DFT results

Formula, Symmetry, Theory, Result, measured
SrCaHg₂, "Fm-3m, #225", r2SCAN meta-GGA, ratio of the second-largest to the largest principal plasma energy 1, -
NaZn2ScS4, P3m1, HSE06 hybrid DFT, calculated minimum direct band gap 3.54 eV, -
cristobalite-type BPO₄, -, the Wannier-Mott model (on r2SCAN's masses and permittivity), exciton binding energy in the hydrogenic Wannier model 1.216 eV; exciton Bohr radius (Wannier-Mott model) 2.4 Å, -
NaAlSeS, "C2/c, #15", r2SCAN meta-GGA, volume 23.3 A^3/atom, -
RbLuHgSe₃, "Cmcm, #63", r2SCAN+rVV10, static dielectric constant ε0 13.7, -
BaZnO₂, "Cmcm, #63", PBE0, electronic band gap at the PBE0 level 3.40 eV, -
demicheleite-(Br) (BiSBr), -, r2SCAN+rVV10, electron DOS mass 1.41 m_e; minimum directional electron effective mass 0.27 m_e; largest principal value of the conduction-band effective mass tensor 1.40 m_e; vertical energy gap from the conduction band edge to the next band up 0.32 eV; density of states effective mass of holes mdh 2.46 m_e; hole effective mass in the lightest direction 1.06 m_e, -
CuAsSe₃, "P-31m, #162", r2SCAN meta-GGA, volume 23.7 A^3/atom, -
triclinic IrTe₂, "P-1, #2", r2SCAN+rVV10, net magnetic moment μ 0.00 μB/atom, -
Nb₂VN₃, "P-6m2, #187", r2SCAN meta-GGA, net magnetic moment μ 0.00 μB/atom, -
glaserite-type K₃NaMo₂O₈, "P-3m1, #164", HSE06 hybrid DFT, volume 17.6 A^3/atom, "K3NaMo2O8 (C2/c): volume = 17.14 Å³/atom (290 K, diffraction)"
Li₂HgSnTe₄, "I-4, #82", HSE06 hybrid DFT, calculated minimum direct band gap 1.77 eV, -
Ni₂Si₅P₇, "Imm2, #44", r2SCAN meta-GGA, formation energy -0.26 eV/atom, -
TiMo₂, "P-3m1, #164", r2SCAN meta-GGA, density 8.44 g/cm3; cohesive energy 5.43 eV/atom; N(EF) 1.05 per eV per atom, -
Rb2Li2TiTe4, P42/mcm, r2SCAN+rVV10, volume 33.8 A^3/atom, -
Li₂AuPSe₄, "I-4, #82", r2SCAN meta-GGA, volume 23.6 A^3/atom, -